Calculated properties

Formula; Space group; System; Functional; Remark; Result; lab value
orthorhombic RuZrPb₂O₆; Amm2; -; SevenNet-l3i5 (machine-learned potential); -; heat of formation -1.64 eV per atom; -
BiSbI6; -; sheet, +1.6% biaxial strain in its plane; DFT-HSE06; -; E_vac − E_VBM 6.72 eV; -
vacancy-ordered double perovskite PtRb₂I₆; -; (001)-plane biaxial strain: +1.5%; DFT-PBEsol; -; "ΔE vs. the undeformed cell 0.707 meV/atom; average in-plane stress (tensile positive) 0.187 GPa"; -
monoclinic Cd₄SiS₆; Cc; -; DFT-PBEsol; -; "a-axis length 12.27 Å; lattice parameter b 7.020 Å; lattice parameter c 12.29 Å; crystal density 4.485 g/cm3; average nearest-neighbor distance 2.338 Å; conventional unit-cell parameter β 110.4 deg"; a = 12.31, b = 7.041, c = 12.336 Å (diffraction structure determination, on the paper's own axes), density 4.446 g/cm³ (monoclinic, calculated from lattice parameters)
trigonal MnMoP₂; P-3m1; cell parameters taken from CrMnP₂; DFT-PBEsol; -; "density of states within about 0.2 eV of the Fermi energy 0.450 states/eV per atom; average electron speed at the Fermi level 3.930 10⁵ m/s; spin polarization near the Fermi level -5.89 %; largest local magnetic moment (spin contribution) 1.286 μ_B"; -
wolframite-type TaScO₄; -; [100] axis strained uniaxially by -1.5%; DFT-PBE; -; atomic volume 11.9 Å³/atom; -
hexagonal SnPtBa; P-6m2; -; DFT-PBEsol; -; heat of formation -0.74 eV per atom; -
orthorhombic Hf₂Sr₂SiCl₅; Immm; (010)-plane biaxial strain: +0.5%; DFT-PBEsol; -; "a-axis length 3.915 Å; lattice parameter b 7.511 Å; lattice parameter c 16.10 Å; crystal density 5.175 g/cm3; average nearest-neighbor distance 2.669 Å; smallest first-neighbour distance of silicon 2.539 Å"; -
tetragonal SnAl₂SrO₆; I-42m; -; DFT-PBEsol; -; atomic volume 10.3 Å³/atom; -
rhombohedral MoTaC₂; R-3m; at 9 GPa; MS2; -; theoretical VBM–CBM gap 0.00 eV; -
trigonal AlGa₂Sb₃; P3m1; -; DFT-PBEsol; doubtful: the gap is so narrow that the bands may be inverted; orientationally averaged effective hole mass (harmonic average) 0.050 m₀; -
rhombohedral Al₂GaInSe₆; R3; [11-20] axis strained uniaxially by -1%; HSE06@PBE; doubtful: the step to a band edge, which was taken from another method's bands, may not hold here; theoretical minimum direct energy gap 1.109 eV; -
trigonal Ga₃AlSr₄Si₄H₄; P3m1; -; DFT-PBEsol; -; theoretical VBM–CBM gap 0.24 eV; -
SnGeN2; I-42d; at 4 GPa; DFT-PBEsol; -; atomic volume 13.7 Å³/atom; -
trigonal CrAgS₂; P-3m1; -; DFT-PBEsol; -; net magnetization 0.75 μB/atom; -
tetragonal Zn₃PtSe₃Te; P4/mmm; -; PW91; doubtful: it includes the strain energy of another functional's geometry; heat of formation -0.27 eV per atom; -